Relaxed structures from a DFT study of Mo on Ti's site in Pb2ZrTiO6 (R3m)

They can include metastable forms and reference structures, such as a clean host or a free molecule. Learned potentials proposed many of the starting structures, and made any amorphous part.

A periodic cell (MoO78Pb26Ti12Zr13, charge +1, atomic moments summing to 0.9 μB), relaxed in r2SCAN:
130
Lattice="11.4679 -3.3105 4.7477 8.6009 1.6552 -9.4954 2.867 8.2762 9.4954" pbc="T T T"
O 9.918 2.426 -7.627
Mo 8.559 1.632 -6.286
O 12.931 0.792 -5.298
O 15.786 0.836 -5.323
O 7.264 0.871 -5.292
O 10.111 0.905 -5.321
O 8.695 3.331 -5.317
Pb 11.423 3.282 -4.774
Zr 11.459 -0.006 -3.865
Zr 17.19 -0.005 -3.866
Zr 8.59 4.954 -3.865
O 12.962 -0.93 -2.863
O 15.651 -0.847 -2.882
O 5.734 1.743 -2.891
O 17.181 1.761 -2.876
O 7.067 4.084 -2.875
O 10.125 4.096 -2.853
O 18.731 -0.838 -2.843
O 11.486 1.743 -2.846
O 12.816 4.084 -2.845
Pb 8.567 1.631 -2.429
Pb 14.322 1.666 -2.434
Pb 11.448 6.597 -2.434
Ti 14.319 -1.648 -1.498
Ti 5.725 3.293 -1.51
Ti 11.456 3.303 -1.493
Ti 17.187 3.3 -1.495
O 2.821 -0.003 -0.565
O 8.582 0.002 -0.573
O 14.331 -0.008 -0.561
O 4.282 2.469 -0.574
O 7.154 2.469 -0.579
O 10.019 2.481 -0.557
O 15.76 2.463 -0.562
O 18.624 2.483 -0.564
O 11.46 4.966 -0.558
O 17.187 4.962 -0.567
O 12.88 7.447 -0.564
O 10.03 7.458 -0.558
O 12.892 2.479 -0.549
Pb 5.732 -0.013 -0.03
Pb 11.447 0.012 -0.028
Pb 17.113 0.025 -0.024
Pb 8.595 4.951 -0.046
Pb 14.316 4.965 -0.035
Zr 2.865 1.648 0.877
Zr 8.585 1.658 0.883
Zr 14.307 1.663 0.888
Zr 11.452 6.613 0.88
Zr 17.196 6.613 0.877
O 11.461 -1.562 1.88
O 4.368 0.768 1.89
O 7.061 0.777 1.87
O 10.098 0.77 1.882
O 12.797 0.775 1.886
O 15.838 0.76 1.869
O 2.85 3.398 1.883
O 8.556 3.421 1.877
O 14.333 3.404 1.891
O 20.065 3.401 1.882
O 9.95 5.72 1.873
O 12.98 5.723 1.874
O 15.671 5.747 1.88
O 18.706 5.729 1.878
O 7.272 5.818 1.869
O 11.528 8.369 1.9
Pb 8.343 8.123 2.21
Pb 8.595 -1.655 2.314
Pb 14.305 -1.654 2.313
Pb 5.714 3.271 2.326
Pb 11.468 3.324 2.309
Pb 17.208 3.318 2.301
Pb 14.373 8.235 2.307
Ti 11.452 -0.003 3.249
Ti 8.588 4.952 3.248
Ti 14.32 4.964 3.246
Ti 20.06 4.961 3.248
Ti 5.731 -0.013 3.255
O 10.034 -0.855 4.181
O 12.887 -0.839 4.18
O 17.199 1.643 4.176
O 5.739 1.655 4.177
O 11.458 1.65 4.183
O 4.295 4.15 4.184
O 10.024 4.147 4.182
O 12.88 4.14 4.18
O 15.764 4.143 4.184
O 18.63 4.133 4.178
O 7.148 4.157 4.174
O 8.613 6.643 4.158
O 14.318 6.62 4.173
O 20.061 6.617 4.186
Pb 8.576 1.645 4.722
Pb 14.299 1.632 4.715
Pb 11.446 6.548 4.726
Pb 5.655 6.575 4.712
Pb 17.194 6.627 4.706
Zr 5.713 3.3 5.634
Zr 11.451 3.295 5.626
Zr 17.15 3.28 5.594
Zr 8.535 8.242 5.631
O 7.243 2.438 6.628
O 9.941 2.424 6.634
O 12.966 2.415 6.625
O 15.665 2.427 6.627
O 17.282 5.043 6.62
O 5.712 5.065 6.627
O 11.457 5.065 6.614
O 4.358 7.389 6.631
O 7.054 7.401 6.639
O 10.104 7.406 6.603
O 12.795 7.404 6.613
Pb 11.462 0.063 7.058
Pb 8.578 4.938 7.069
Pb 14.306 4.985 7.061
Ti 14.323 1.654 8.002
Ti 5.71 6.612 8.007
Ti 11.446 6.625 7.988
O 12.883 0.851 8.932
O 14.336 3.315 8.922
O 7.149 5.786 8.928
O 10.018 5.791 8.916
O 12.896 5.8 8.907
O 15.775 5.771 8.921
O 18.669 5.814 8.904
Pb 11.459 3.294 9.469
Zr 14.318 4.966 10.368
O 12.8 4.096 11.375
O 8.598 6.715 11.374
Pb 14.334 4.966 14.12

A periodic cell (MoO36Pb12Ti5Zr6, atomic moments summing to 1.8 μB), relaxed in r2SCAN with forces of up to 0.26 eV/Å left:
60
Lattice="5.7339 -6.621 -4.7477 -2.867 8.2762 -4.7477 5.7339 6.621 4.7477" pbc="T T T"
O 4.207 2.476 -7.614
Mo 2.872 1.633 -6.315
O 5.723 -1.663 -5.291
O 4.344 0.858 -5.276
O 1.43 5.838 -5.292
O 4.31 5.835 -5.281
O 7.173 5.799 -5.317
O 2.865 3.379 -5.217
Pb 0.036 3.298 -4.783
Pb 5.711 3.296 -4.789
Zr 5.739 0.011 -3.876
Zr 2.872 4.938 -3.884
Zr 8.606 4.949 -3.884
O 4.212 -0.863 -2.863
O 7.241 -0.895 -2.856
O 5.72 1.767 -2.854
O 7.083 4.074 -2.864
O 2.856 6.736 -2.868
O 8.603 6.67 -2.885
O 1.505 9.043 -2.865
O 4.213 9.055 -2.861
O 7.259 9.087 -2.861
O 1.315 4.154 -2.831
O 4.411 4.153 -2.827
Pb 5.662 6.525 -2.45
Pb 5.762 -3.252 -2.428
Pb 2.884 1.624 -2.441
Pb 8.634 1.686 -2.439
Pb 0.091 6.555 -2.447
Ti 2.866 -1.66 -1.506
Ti 8.614 -1.641 -1.5
Ti 0.003 3.307 -1.494
Ti 5.745 3.298 -1.498
Ti 2.871 8.28 -1.506
O 2.838 0.013 -0.579
O 8.623 0.016 -0.564
O 1.423 2.47 -0.562
O 4.304 2.474 -0.557
O 7.179 2.493 -0.551
O 10.036 2.476 -0.554
O 1.445 7.429 -0.554
O 4.285 7.432 -0.56
O 2.856 9.932 -0.579
O 4.3 12.413 -0.572
O 5.737 4.957 -0.546
O 7.126 7.475 -0.533
Pb 5.734 -0.023 -0.044
Pb 8.61 4.947 -0.044
Pb 2.875 4.985 -0.034
Zr 2.876 1.662 0.864
Zr 8.6 1.651 0.876
Zr 5.739 6.625 0.858
O 2.871 3.419 1.881
O 8.597 3.427 1.87
O 4.216 5.758 1.891
O 7.248 5.756 1.884
O 5.736 8.376 1.895
O 4.37 10.67 1.884
Pb 5.737 3.317 2.307
Pb 5.748 6.617 4.629

A periodic cell (MoO78Pb26Ti12Zr13, atomic moments summing to 1.8 μB), relaxed in r2SCAN:
130
Lattice="11.4679 -3.3105 4.7477 8.6009 1.6552 -9.4954 2.867 8.2762 9.4954" pbc="T T T"
O 9.937 2.458 -7.613
Mo 8.606 1.622 -6.312
O 12.919 0.797 -5.313
O 15.782 0.816 -5.313
O 7.123 0.855 -5.291
O 10.089 0.857 -5.29
O 8.603 3.379 -5.237
Pb 11.435 3.292 -4.758
Zr 11.478 -0.008 -3.864
Zr 17.204 -0.005 -3.868
Zr 8.607 4.943 -3.852
O 12.999 -0.894 -2.867
O 15.693 -0.887 -2.863
O 18.739 -0.856 -2.866
O 17.204 1.749 -2.858
O 12.824 4.074 -2.856
O 5.729 1.746 -2.848
O 11.486 1.742 -2.847
O 7.071 4.102 -2.833
O 10.137 4.093 -2.836
Pb 8.61 1.648 -2.428
Pb 14.342 1.653 -2.421
Pb 11.469 6.596 -2.432
Ti 14.34 -1.657 -1.49
Ti 5.739 3.298 -1.49
Ti 11.476 3.291 -1.488
Ti 17.203 3.301 -1.489
O 2.85 -0.008 -0.56
O 8.604 -0.007 -0.572
O 14.341 -0.008 -0.561
O 4.294 2.473 -0.552
O 7.172 2.468 -0.559
O 10.035 2.465 -0.559
O 12.913 2.471 -0.55
O 15.765 2.479 -0.562
O 11.484 4.947 -0.558
O 17.188 4.969 -0.569
O 10.049 7.44 -0.566
O 12.896 7.441 -0.571
O 18.635 2.514 -0.54
Pb 5.738 -0.014 -0.026
Pb 11.481 -0.002 -0.025
Pb 17.249 -0.016 -0.014
Pb 8.602 4.939 -0.027
Pb 14.347 4.939 -0.029
Zr 8.604 1.638 0.885
Zr 14.35 1.639 0.892
Zr 2.878 1.651 0.882
Zr 11.476 6.585 0.877
Zr 17.217 6.604 0.879
O 11.475 -1.567 1.886
O 4.386 0.763 1.886
O 7.081 0.754 1.876
O 10.124 0.762 1.883
O 12.819 0.767 1.884
O 15.857 0.763 1.896
O 2.871 3.404 1.893
O 8.59 3.393 1.885
O 14.357 3.396 1.889
O 20.076 3.42 1.894
O 7.263 5.749 1.886
O 9.944 5.714 1.877
O 12.998 5.711 1.882
O 18.728 5.74 1.887
O 15.68 5.754 1.884
O 11.475 8.312 1.878
Pb 8.615 -1.671 2.322
Pb 14.349 -1.659 2.32
Pb 5.734 3.299 2.331
Pb 11.479 3.29 2.324
Pb 17.221 3.286 2.324
Pb 8.538 8.2 2.316
Pb 14.413 8.201 2.313
Ti 5.743 -0.01 3.256
Ti 11.473 -0.012 3.256
Ti 8.609 4.943 3.255
Ti 14.337 4.945 3.253
Ti 20.076 4.947 3.254
O 10.04 -0.85 4.178
O 12.904 -0.846 4.181
O 5.74 1.642 4.183
O 11.472 1.645 4.185
O 17.199 1.642 4.202
O 4.312 4.135 4.185
O 7.169 4.117 4.18
O 10.044 4.125 4.186
O 12.9 4.125 4.186
O 15.777 4.125 4.184
O 18.639 4.127 4.19
O 8.596 6.603 4.186
O 14.346 6.604 4.185
O 20.088 6.613 4.185
Pb 8.601 1.649 4.731
Pb 14.339 1.641 4.729
Pb 5.738 6.609 4.73
Pb 11.474 6.577 4.733
Pb 17.216 6.609 4.727
Zr 5.731 3.297 5.635
Zr 11.472 3.29 5.639
Zr 17.196 3.296 5.629
Zr 8.602 8.271 5.633
O 7.256 2.427 6.628
O 9.947 2.429 6.635
O 12.989 2.422 6.638
O 15.68 2.431 6.634
O 5.741 5.056 6.63
O 11.472 5.059 6.62
O 17.223 5.052 6.633
O 4.384 7.391 6.635
O 7.08 7.394 6.636
O 10.128 7.392 6.62
O 12.818 7.392 6.621
Pb 11.477 0.006 7.107
Pb 8.596 4.959 7.067
Pb 14.348 4.962 7.069
Ti 14.343 1.651 8.009
Ti 5.738 6.612 8.002
Ti 11.473 6.614 8
O 14.351 3.315 8.928
O 7.169 5.791 8.936
O 10.032 5.789 8.924
O 12.907 5.787 8.924
O 15.767 5.79 8.927
O 18.63 5.769 8.932
O 12.909 0.858 8.958
Pb 11.48 3.283 9.48
Zr 14.342 4.959 10.372
O 12.827 4.09 11.386
O 8.588 6.706 11.376
Pb 14.342 4.923 14.141

A periodic cell (MoO36Pb12Ti5Zr6, charge +1, atomic moments summing to 0.9 μB), relaxed in r2SCAN with forces of up to 0.17 eV/Å left:
60
Lattice="5.7339 -6.621 -4.7477 -2.867 8.2762 -4.7477 5.7339 6.621 4.7477" pbc="T T T"
O 4.134 2.579 -7.587
Mo 2.891 1.641 -6.284
O 4.229 0.93 -5.282
O 4.371 5.687 -5.268
O 7.209 5.834 -5.303
O 1.472 5.894 -5.293
O 5.56 -1.684 -5.227
O 2.676 3.309 -5.249
Pb 2.949 -1.723 -4.798
Pb 0.035 3.31 -4.792
Pb 5.839 3.377 -4.803
Zr 5.799 -0.012 -3.859
Zr 2.899 4.931 -3.897
Zr 8.64 4.996 -3.858
O 4.121 -0.74 -2.862
O 5.725 1.763 -2.869
O 6.995 4.199 -2.851
O 2.848 6.704 -2.863
O 7.137 -0.984 -2.781
O 4.293 4.019 -2.807
O 1.239 4.228 -2.825
O 8.626 6.733 -2.848
O 1.427 8.952 -2.823
O 7.19 8.969 -2.773
O 4.149 9.129 -2.82
Pb 5.838 -3.221 -2.476
Pb 3.033 1.659 -2.457
Pb 8.781 1.687 -2.474
Pb 0.277 6.62 -2.549
Pb 5.732 6.537 -2.443
Ti 2.891 -1.654 -1.496
Ti 8.646 -1.646 -1.48
Ti 0.028 3.339 -1.483
Ti 5.78 3.29 -1.5
Ti 2.891 8.306 -1.48
O 1.436 7.353 -0.551
O 2.718 -0.025 -0.518
O 8.499 -0.033 -0.496
O 4.342 2.369 -0.548
O 10.075 2.366 -0.522
O 1.424 2.517 -0.531
O 7.187 2.547 -0.52
O 5.579 4.937 -0.522
O 7.149 7.385 -0.525
O 4.284 7.476 -0.534
O 2.735 9.901 -0.494
O 4.368 12.287 -0.534
Pb 0.124 0.096 -0.181
Pb 5.792 0.004 -0.054
Pb 2.978 4.991 -0.065
Zr 8.622 1.627 0.884
Zr 2.903 1.685 0.879
Zr 5.772 6.618 0.878
O 2.94 3.431 1.878
O 8.678 3.413 1.869
O 4.135 5.862 1.906
O 5.727 8.365 1.916
O 7.129 5.62 1.96
O 4.266 10.591 1.95
Pb 5.825 3.365 2.294

A periodic cell (MoO78Pb26Ti12Zr13, charge +1, atomic moments summing to 0.9 μB), relaxed in r2SCAN:
130
Lattice="11.4679 -3.3105 4.7477 8.6009 1.6552 -9.4954 2.867 8.2762 9.4954" pbc="T T T"
O 9.851 2.542 -7.601
Mo 8.586 1.654 -6.288
O 12.845 0.81 -5.329
O 7.077 0.86 -5.305
O 9.919 0.915 -5.316
O 15.732 0.851 -5.301
O 8.428 3.341 -5.299
Pb 11.505 3.368 -4.763
Zr 11.478 -0.012 -3.861
Zr 17.175 0.008 -3.862
Zr 8.559 4.965 -3.861
O 12.92 -0.916 -2.854
O 15.626 -0.831 -2.859
O 5.71 1.772 -2.851
O 11.447 1.764 -2.889
O 17.194 1.756 -2.857
O 10.054 4.061 -2.865
O 12.753 4.138 -2.873
O 18.667 -0.915 -2.845
O 6.991 4.173 -2.841
Pb 8.62 1.642 -2.426
Pb 14.336 1.671 -2.422
Pb 11.417 6.632 -2.432
Ti 14.307 -1.646 -1.483
Ti 5.703 3.31 -1.494
Ti 11.427 3.318 -1.496
Ti 17.163 3.317 -1.486
O 2.736 0.009 -0.551
O 8.522 0.015 -0.573
O 14.258 0.011 -0.562
O 10.009 2.446 -0.567
O 4.261 2.451 -0.56
O 7.135 2.525 -0.553
O 12.877 2.528 -0.569
O 15.742 2.462 -0.561
O 18.616 2.553 -0.556
O 11.376 4.971 -0.563
O 17.105 4.982 -0.567
O 12.865 7.434 -0.559
O 10.018 7.489 -0.575
Pb 5.713 0.009 -0.033
Pb 11.433 0.011 -0.027
Pb 17.179 -0.002 -0.026
Pb 8.558 4.964 -0.026
Pb 14.283 4.955 -0.032
Zr 2.842 1.674 0.887
Zr 8.559 1.659 0.891
Zr 14.296 1.662 0.89
Zr 11.427 6.626 0.883
Zr 17.197 6.604 0.864
O 11.444 -1.552 1.888
O 10.05 0.744 1.883
O 4.324 0.759 1.883
O 7.014 0.796 1.888
O 12.744 0.825 1.884
O 15.773 0.754 1.899
O 2.873 3.433 1.878
O 8.6 3.413 1.885
O 14.353 3.431 1.878
O 20.075 3.421 1.879
O 7.174 5.707 1.887
O 12.897 5.684 1.875
O 18.654 5.708 1.896
O 9.865 5.794 1.879
O 15.582 5.863 1.876
O 11.414 8.385 1.887
Pb 14.536 8.179 2.224
Pb 8.623 -1.66 2.319
Pb 14.336 -1.63 2.311
Pb 5.707 3.331 2.319
Pb 11.43 3.327 2.314
Pb 17.177 3.261 2.319
Pb 8.524 8.229 2.31
Ti 5.713 0.019 3.263
Ti 11.436 0.014 3.254
Ti 8.56 4.973 3.256
Ti 14.293 4.973 3.256
Ti 20.029 4.966 3.257
O 10.004 -0.865 4.181
O 12.863 -0.796 4.186
O 5.642 1.657 4.196
O 11.381 1.664 4.187
O 17.093 1.665 4.194
O 7.141 4.099 4.182
O 12.87 4.123 4.187
O 18.612 4.106 4.19
O 4.274 4.166 4.187
O 10.01 4.188 4.188
O 15.741 4.198 4.185
O 8.493 6.626 4.191
O 19.976 6.624 4.192
O 14.218 6.651 4.168
Pb 8.57 1.662 4.728
Pb 14.306 1.663 4.716
Pb 11.447 6.571 4.727
Pb 17.237 6.607 4.719
Pb 5.706 6.662 4.725
Zr 5.713 3.337 5.641
Zr 11.427 3.314 5.632
Zr 17.153 3.315 5.631
Zr 8.568 8.292 5.636
O 7.191 2.401 6.632
O 12.905 2.386 6.639
O 9.886 2.471 6.63
O 15.602 2.497 6.64
O 5.753 5.082 6.637
O 11.475 5.08 6.619
O 17.219 5.072 6.63
O 4.303 7.363 6.639
O 10.044 7.358 6.629
O 7.001 7.476 6.637
O 12.737 7.477 6.601
Pb 11.459 0.097 7.057
Pb 8.56 4.997 7.064
Pb 14.317 4.966 7.071
Ti 14.305 1.667 8.007
Ti 5.696 6.63 8
Ti 11.433 6.635 7.996
O 12.873 0.805 8.934
O 14.239 3.32 8.933
O 10.013 5.777 8.934
O 12.886 5.849 8.915
O 15.747 5.761 8.931
O 18.594 5.823 8.944
O 7.144 5.856 8.935
Pb 11.448 3.296 9.469
Zr 14.297 4.977 10.37
O 12.744 4.153 11.382
O 8.521 6.715 11.377
Pb 14.374 4.968 14.116

A periodic cell (MoO36Pb12Ti5Zr6, charge +2), relaxed in HSE06:
60
Lattice="5.7339 -6.621 -4.7477 -2.867 8.2762 -4.7477 5.7339 6.621 4.7477" pbc="T T T"
O 4.189 2.42 -7.603
Mo 2.866 1.654 -6.262
O 4.228 0.875 -5.353
O 2.862 3.228 -5.352
O 5.734 -1.653 -5.329
O 1.428 5.8 -5.33
O 4.308 5.783 -5.316
O 7.153 5.792 -5.288
Pb 5.824 3.369 -4.744
Zr 5.775 0.021 -3.866
Zr 2.867 4.973 -3.892
Zr 8.609 5.006 -3.839
O 4.25 -0.911 -2.897
O 7.206 -0.925 -2.861
O 5.711 1.761 -2.871
O 1.33 4.136 -2.884
O 4.397 4.144 -2.88
O 7.096 4.087 -2.872
O 2.859 6.693 -2.868
O 1.513 9.034 -2.865
O 4.208 9.046 -2.864
O 8.605 6.761 -2.845
O 7.279 9.034 -2.846
Pb 5.749 -3.07 -2.501
Pb 0.207 6.545 -2.475
Pb 5.549 6.5 -2.469
Pb 2.864 1.63 -2.391
Pb 8.634 1.713 -2.403
Ti 2.86 -1.654 -1.485
Ti 8.621 -1.653 -1.461
Ti 0.011 3.312 -1.486
Ti 5.736 3.289 -1.478
Ti 2.878 8.312 -1.468
O 2.848 0.002 -0.582
O 8.605 -0.009 -0.558
O 1.42 2.477 -0.563
O 4.303 2.483 -0.557
O 7.159 2.489 -0.551
O 10.053 2.473 -0.556
O 5.726 4.97 -0.579
O 1.433 7.454 -0.574
O 4.307 7.461 -0.576
O 7.25 7.487 -0.602
O 4.31 12.422 -0.556
O 2.867 9.934 -0.55
Pb 0.022 0.054 -0.095
Pb 5.737 0.048 -0.016
Pb 2.884 4.924 -0.005
Pb 8.594 4.883 0.008
Pb 5.651 9.955 0.007
Zr 8.606 1.625 0.905
Zr 2.874 1.653 0.912
Zr 5.698 6.599 0.896
O 2.88 3.406 1.878
O 8.58 3.398 1.865
O 4.215 5.747 1.901
O 7.245 5.746 1.867
O 5.751 8.366 1.868
O 4.363 10.684 1.873
Pb 5.759 3.332 2.326

A periodic cell (MoO36Pb12Ti5Zr6, charge +1, net moment 1 μB), relaxed in HSE06 with forces of up to 0.11 eV/Å left:
60
Lattice="5.7339 -6.621 -4.7477 -2.867 8.2762 -4.7477 5.7339 6.621 4.7477" pbc="T T T"
O 4.203 2.439 -7.634
Mo 2.848 1.646 -6.29
O 5.729 -1.672 -5.314
O 4.402 0.916 -5.332
O 2.985 3.331 -5.309
O 1.438 5.839 -5.309
O 4.326 5.816 -5.298
O 7.175 5.82 -5.305
Pb 5.691 3.313 -4.759
Pb 2.897 8.261 -4.757
Zr 5.718 0.028 -3.857
Zr 2.821 4.923 -3.894
Zr 8.573 4.989 -3.86
O 4.208 -0.855 -2.875
O 7.203 -0.928 -2.865
O 1.335 4.116 -2.854
O 7.115 4.087 -2.858
O 4.425 4.174 -2.861
O 2.975 6.699 -2.88
O 8.695 6.728 -2.855
O 1.493 8.988 -2.854
O 4.196 9.099 -2.881
O 5.755 1.773 -2.85
O 7.277 9.088 -2.842
Pb 5.482 6.452 -2.522
Pb 5.819 -3.186 -2.449
Pb 2.762 1.559 -2.429
Pb 8.561 1.762 -2.417
Pb 0.044 6.617 -2.412
Ti 2.873 -1.67 -1.49
Ti 8.614 -1.633 -1.467
Ti 0.001 3.314 -1.488
Ti 5.717 3.291 -1.473
Ti 2.868 8.287 -1.478
O 2.809 0.007 -0.59
O 8.58 0 -0.552
O 1.414 2.475 -0.562
O 7.183 2.525 -0.557
O 10.049 2.466 -0.572
O 5.751 4.986 -0.58
O 1.504 7.405 -0.554
O 4.354 7.492 -0.587
O 7.321 7.495 -0.555
O 2.892 9.927 -0.57
O 4.323 12.4 -0.578
O 4.324 2.491 -0.538
Pb 0.027 0.043 -0.089
Pb 2.786 4.939 0.002
Pb 8.564 4.896 0
Pb 5.619 9.929 -0.003
Zr 8.613 1.639 0.895
Zr 2.9 1.652 0.883
Zr 5.663 6.583 0.882
O 2.844 3.388 1.888
O 8.582 3.426 1.862
O 4.193 5.745 1.888
O 7.233 5.765 1.86
O 5.794 8.354 1.857
O 4.36 10.655 1.855
Pb 5.772 3.304 2.33

A periodic cell (MoO36Pb12Ti5Zr6, net moment 2 μB), relaxed in HSE06 with forces of up to 0.14 eV/Å left:
60
Lattice="5.7339 -6.621 -4.7477 -2.867 8.2762 -4.7477 5.7339 6.621 4.7477" pbc="T T T"
O 4.197 2.547 -7.642
Mo 2.88 1.664 -6.311
O 4.311 0.811 -5.294
O 4.35 5.708 -5.289
O 7.19 5.835 -5.323
O 1.451 5.853 -5.311
O 5.607 -1.721 -5.233
O 2.724 3.303 -5.25
Pb 2.954 -1.614 -4.769
Pb 5.783 3.363 -4.756
Pb 0.04 3.333 -4.747
Zr 5.76 0.013 -3.873
Zr 2.874 4.955 -3.871
Zr 8.621 4.981 -3.862
O 5.73 1.758 -2.88
O 6.993 4.185 -2.861
O 2.884 6.712 -2.874
O 8.602 6.72 -2.872
O 7.136 -0.988 -2.814
O 4.138 -0.788 -2.85
O 4.286 4.002 -2.842
O 1.252 4.189 -2.839
O 1.432 8.948 -2.844
O 7.162 8.968 -2.826
O 4.146 9.135 -2.847
Pb 5.844 -3.178 -2.45
Pb 3.037 1.683 -2.462
Pb 8.788 1.69 -2.451
Pb 0.181 6.716 -2.463
Pb 5.793 6.592 -2.393
Ti 2.887 -1.652 -1.478
Ti 8.634 -1.634 -1.466
Ti 0.036 3.337 -1.474
Ti 5.779 3.299 -1.478
Ti 2.905 8.296 -1.473
O 4.337 2.377 -0.579
O 1.427 2.502 -0.569
O 7.166 2.534 -0.552
O 1.466 7.35 -0.554
O 4.281 7.485 -0.551
O 2.755 -0.042 -0.536
O 8.504 -0.034 -0.521
O 10.074 2.365 -0.547
O 5.583 4.915 -0.524
O 7.145 7.296 -0.479
O 2.753 9.891 -0.52
O 4.354 12.29 -0.534
Pb 0.107 0.123 -0.108
Pb 5.793 0.006 -0.004
Pb 2.947 5.011 -0.01
Zr 2.909 1.688 0.873
Zr 8.616 1.66 0.889
Zr 5.776 6.621 0.896
O 2.932 3.423 1.866
O 8.654 3.407 1.873
O 4.118 5.848 1.895
O 5.712 8.365 1.898
O 4.271 10.613 1.933
O 7.128 5.617 1.97
Pb 5.836 3.374 2.321

A periodic cell (MoO36Pb12Ti5Zr6, charge -1, net moment 3 μB), relaxed in HSE06 with forces of up to 0.14 eV/Å left:
60
Lattice="5.7339 -6.621 -4.7477 -2.867 8.2762 -4.7477 5.7339 6.621 4.7477" pbc="T T T"
O 4.218 2.517 -7.668
Pb 2.906 4.984 -7.102
Mo 2.865 1.654 -6.343
O 5.685 -1.703 -5.267
O 4.449 0.826 -5.263
O 2.758 3.433 -5.25
O 4.328 5.775 -5.284
O 7.188 5.832 -5.327
O 1.441 5.901 -5.281
Pb 2.91 -1.573 -4.723
Pb 0.071 3.287 -4.727
Pb 5.686 3.304 -4.732
Pb 2.9 8.253 -4.721
Zr 8.606 4.924 -3.88
Zr 5.75 0.016 -3.84
Zr 2.859 4.959 -3.839
O 4.167 -0.798 -2.854
O 5.775 1.764 -2.859
O 4.326 4.023 -2.856
O 7.024 4.151 -2.861
O 2.936 6.746 -2.866
O 8.672 6.664 -2.912
O 1.447 8.96 -2.857
O 7.151 9.002 -2.895
O 4.163 9.136 -2.865
O 7.214 -0.965 -2.841
O 1.29 4.143 -2.842
Pb 2.939 1.671 -2.418
Pb 8.74 1.683 -2.427
Pb 5.774 6.62 -2.379
Pb 0.01 6.709 -2.371
Ti 2.868 -1.653 -1.467
Ti 8.607 -1.632 -1.471
Ti 0.026 3.334 -1.467
Ti 5.768 3.31 -1.478
Ti 2.884 8.258 -1.475
O 2.769 -0.003 -0.582
O 8.539 -0.004 -0.56
O 4.323 2.401 -0.591
O 10.063 2.408 -0.573
O 1.447 2.506 -0.587
O 7.175 2.543 -0.558
O 4.301 7.48 -0.558
O 2.793 9.911 -0.568
O 4.332 12.338 -0.57
O 5.617 4.922 -0.544
O 7.11 7.303 -0.509
O 1.509 7.363 -0.535
Pb 0.029 0.026 -0.046
Pb 2.875 4.998 0.034
Zr 2.906 1.679 0.867
Zr 8.586 1.688 0.873
Zr 5.754 6.608 0.891
O 2.925 3.405 1.874
O 8.676 3.418 1.884
O 7.183 5.64 1.907
O 4.15 5.813 1.892
O 5.744 8.357 1.878
O 4.317 10.618 1.901
Pb 5.773 3.327 2.344

A periodic cell (MoO36Pb12Ti5Zr6, charge -2), relaxed in HSE06 with forces of up to 0.11 eV/Å left:
60
Lattice="5.7339 -6.621 -4.7477 -2.867 8.2762 -4.7477 5.7339 6.621 4.7477" pbc="T T T"
O 1.641 2.698 -7.821
O 4.263 2.423 -7.646
Pb 2.881 4.903 -7.141
Mo 2.8 1.643 -6.38
O 5.813 -1.693 -5.309
O 4.311 0.671 -5.266
O 2.86 3.409 -5.284
O 7.162 5.747 -5.333
O 1.401 5.801 -5.259
O 4.315 5.834 -5.28
Pb 2.811 -1.428 -4.769
Pb 0.084 3.355 -4.752
Pb 5.697 3.26 -4.735
Pb 2.945 8.267 -4.72
Zr 5.693 -0.04 -3.864
Zr 8.605 4.927 -3.904
Zr 2.906 4.979 -3.86
O 7.263 -0.854 -2.855
O 5.75 1.711 -2.907
O 1.406 4.039 -2.863
O 4.382 4.012 -2.862
O 7.105 4.006 -2.866
O 8.637 6.616 -2.874
O 2.833 6.738 -2.859
O 4.33 8.998 -2.89
O 1.58 9.089 -2.87
O 4.174 -0.877 -2.832
Pb 8.46 1.634 -2.461
Pb 2.865 1.71 -2.439
Pb -0.07 6.606 -2.395
Pb 6.02 6.955 -2.4
Ti 2.872 -1.668 -1.474
Ti 8.619 -1.655 -1.466
Ti -0.032 3.312 -1.522
Ti 5.713 3.365 -1.49
Ti 2.893 8.231 -1.473
O 10.001 2.524 -0.652
O 2.824 -0.016 -0.55
O 8.625 -0.014 -0.572
O 1.372 2.41 -0.565
O 7.117 2.404 -0.608
O 4.268 2.466 -0.6
O 4.342 7.457 -0.556
O 2.909 9.895 -0.575
O 5.74 4.863 -0.482
O 1.484 7.446 -0.54
O 4.32 12.355 -0.54
O 7.27 7.241 -0.262
Pb 0.117 0.178 -0.141
Pb 2.837 4.956 0.033
Zr 8.601 1.774 0.811
Zr 2.928 1.638 0.878
Zr 5.721 6.617 0.92
O 2.806 3.394 1.863
O 8.57 3.406 1.931
O 4.183 5.681 1.879
O 5.718 8.347 1.913
O 4.45 10.737 1.854
O 7.153 5.646 1.993
Pb 5.796 3.373 2.341
